{"formula": "NiMgNaH6", "sg": "F-43m", "xc": "r2SCAN", "formation energy from the elements [eV per atom]": -0.16}
{"formula": "A15 AuTa3", "xc": "PBE", "crystallographic density D_x [g cm⁻³]": 17.08, "signed distance to the hull of all other phases (positive above) [meV atom⁻¹]": 50, "E_coh per atom [eV per atom]": 6.91, "D(E_F) [per eV per atom]": 1.86}
{"formula": "Y2NiSi3", "sg": "P6/mmm", "xc": "r2SCAN", "compression modulus [GPa]": 112}
{"formula": "NaKO", "sg": "P4/nmm", "xc": "HSE06", "computed E_gap [eV]": 3.75}
{"formula": "ZnMgTe2", "sg": "I-42d", "xc": "an optimally tuned hybrid with spin-orbit coupling", "computed E_gap [eV]": 3.22}
{"formula": "Tc2MoSi", "sg": "P4/mmm", "xc": "r2SCAN", "V/N [A^3/atom]": 13.9}
{"formula": "WTiB2", "sg": "Pmc21", "xc": "r2SCAN", "net magnetization [Bohr magnetons per atom]": 0.00}
{"formula": "TiSe", "sg": "P63/mmc", "xc": "PBEsol", "V/N [A^3/atom]": 16.5, "measured": "volume = 17.06 Å³/atom (diffraction)"}
{"formula": "hexagonal Ge2Sb2Te5", "sg": "P-3m1", "xc": "rev-vdW-DF2", "crystallographic density D_x [g cm⁻³]": 6.17, "D(E_F) [per eV per atom]": 0.02, "measured": "density = 6.35 g/cm³ (trigonal, single crystal, X-ray density)"}
{"formula": "PdICl", "sg": "P3m1", "xc": "r²SCAN+rVV10", "formation energy from the elements [eV per atom]": -0.44}
{"formula": "Sm4N2S3", "sg": "C2/m", "xc": "PBE", "crystallographic density D_x [g cm⁻³]": 5.82, "signed distance to the hull of all other phases (positive above) [meV atom⁻¹]": -33}
{"formula": "HClO", "sg": "P212121", "xc": "r²SCAN+D4", "V/N [A^3/atom]": 18.9}
{"formula": "hexagonal SrLiPO4", "sg": "P63", "xc": "HSE06", "computed smallest valence-to-conduction band separation at the same k-point [eV]": 6.39}
{"formula": "Al2Ga3Mn5", "sg": "P4/mmm", "case": "double counting: fixed, kelvin: 600", "xc": "PBEsol+DMFT at 600 K with a fixed double counting", "smaller of the magnetic-ion shares of the valence and conduction band edge states in DMFT, taken as 0 when no gap exists or a wide band sets it [%]": 0.0}
{"formula": "beta-FeB", "sg": "Pnma", "xc": "PBE", "formation energy from the elements [eV per atom]": -0.38, "measured": "formation enthalpy = -71.13 kJ/mol (298 K)"}
{"formula": "YOF", "sg": "P-3m1", "xc": "HSE06+D3", "V/N [A^3/atom]": 13.2, "measured": "YOF (R-3m): volume = 13.10 Å³/atom (diffraction)"}
{"formula": "LiAl4", "sg": "F-43m", "xc": "r2SCAN", "V/N [A^3/atom]": 21.7}
{"formula": "Au7Pt2Li3", "sg": "P4/mmm", "xc": "r2SCAN", "V/N [A^3/atom]": 15.8}
{"formula": "RhNa2O3", "sg": "C2/m", "case": "double counting: following, kelvin: 600", "xc": "PBEsol+DMFT at 600 K", "smaller of the magnetic-ion shares of the valence and conduction band edge states in DMFT, taken as 0 when no gap exists or a wide band sets it [%]": 0.0}
{"formula": "InRbSe2", "sg": "I4/mcm", "case": "gap: HSE06, wavelength: 589, thickness: 500", "xc": "an independent-particle absorption spectrum (r²SCAN+rVV10, shifted to HSE06's gap)", "computed blueshift of the optical absorption onset from the electronic band gap [eV]": 0.04, "difference in optical absorption threshold between polarizations [eV]": 0.45, "linear absorption coefficient at a wavelength of 589 nm [per μm]": 0.00, "theoretical maximum solar cell efficiency for a film 500 nm thick [%]": 7.6, "589 nm refractive index": 2.48, "Δn at 589 nm": 0.236}
{"formula": "UNiCa2O6", "sg": "R3", "xc": "r²SCAN+U", "net magnetization [Bohr magnetons per atom]": 0.00}
{"formula": "CoCs2Cl6", "sg": "Fm-3m", "xc": "r²SCAN+U", "net magnetization [Bohr magnetons per atom]": 0.11}
{"formula": "CrO3", "sg": "Ama2", "xc": "r²SCAN+U", "net magnetization [Bohr magnetons per atom]": 0.00}
{"formula": "LaOF", "sg": "P-62m", "xc": "HSE06", "computed E_gap [eV]": 4.38}